Simulation summary

formula  space group  system  experimental value  theory  remark  result
RbAgBr2  P-3m1  -  -  PBEsol  -  lowest zone-center optical phonon frequency (negative if imaginary) 54.76 cm^-1
InGa3N4  Pm  -  -  SevenNet-0 (machine-learned potential)  -  cell volume per atom 12.7 Å3/atom
GeSi5C6  P3m1  -  -  GW (G₀W₀@PBEsol)  -  calculated band gap 2.48 eV
NbW2Mo3  C2/m  -1.6% isotropic strain within the (001) plane  -  LDA  -  calculated band gap 0.00 eV
Se3Br  -  free-standing 2D crystal  -  PBEsol  -  calculated band gap 0.00 eV
ZnP4  P21/c  -  -  r2SCAN  -  G_Hill 40.73 GPa; modulus of elasticity (Hill average) 101.5 GPa; Hill-averaged Poisson ratio 0.246; longitudinal sound velocity v_l (polycrystalline) 5.950 km s⁻¹; S-wave velocity of the polycrystalline material 3.451 km s⁻¹
NaY2FeO6  R-3  +3% uniaxial strain along [0001]  -  PET-OMat-S (machine-learned potential)  -  cell volume per atom 12.7 Å3/atom
YSc2In2N5  Cm  -1% isotropic strain within the (001) plane  -  PBEsol  -  maximum first-shell Y–neighbour separation r_max 2.385 Å; strain perpendicular to the (001) plane 0.788 %
Pb2SnTiO6  P4/mmm  -  -  PBE  -  heat of formation -1.79 eV per atom
Pb2ScTaO6 (lead scandium tantalate)  P4/mmm  -  Pb2ScTaO6 (Fm-3m): highest zone-centre phonon = 823 cm⁻¹ (single crystal, Raman scattering)  LDA  without LO-TO splitting  highest Γ-point phonon frequency 791 cm^-1
Sn2Ge6Se5Te3  Pm  -  -  rVV10  -  direction-averaged hole mass m_h (harmonic mean) 0.327 m₀
pyrite-type magnesium ditelluride  -  +0.75% isotropic strain within the (111) plane  -  PBE  -  total energy per atom referenced to zero strain 0.778 meV per atom; mean in-plane stress σ_∥ (positive = tensile) 0.560 GPa
InB2P3  Imm2  -  -  PBE  doubtful: it includes the strain energy of another functional's geometry  heat of formation -0.10 eV per atom
Hf3TiS8  P-4m2  -  -  WC  -  m_e* 0.16 m₀
Ge2SeTe  P4/mmm  at 0.5 gigapascals  -  r2SCAN  -  volume change -0.832 %
tetragonal tantalum  P4_2/mnm  -1% isotropic strain within the (001) plane  unstrained Ta (P-421m): volume = 18.44 Å³/atom (295 K, diffraction)  SevenNet-0 (machine-learned potential)  -  cell volume per atom 18.6 Å3/atom
NaLiTa2O6  R3  -  -  HSE06@PBE  -  calculated band gap 5.17 eV
SiC (silicon carbide)  Imm2  -  SiC (3C, F-43m): Debye temperature = 1200 K (300 K)  PBE  -  Debye temperature from elastic constants 981.4 K
Co2ZrSi2  I4/mmm  +3% isotropic strain within the (001) plane  -  LDA  -  density of states at the Fermi energy 0.730 states/eV per atom
Cs4SnPI3  P-6m2  +1.5% uniaxial strain along [0001]  -  PBE+D3  -  calculated band gap 0.00 eV
MgBrI  P3m1  -  -  LDA  -  cell volume per atom 28.5 Å3/atom
Cu3Se2  Cmm2  -  -  revPBE  -  electronic density of states near the Fermi level (within about 0.2 eV) 0.845 states/eV per atom
VTaC2  P4/mmm  -  -  PBE  -  Debye temperature from elastic constants 689.4 K
SnGeSiN4  Cm  -  -  r2SCAN  -  heat of formation -0.19 eV per atom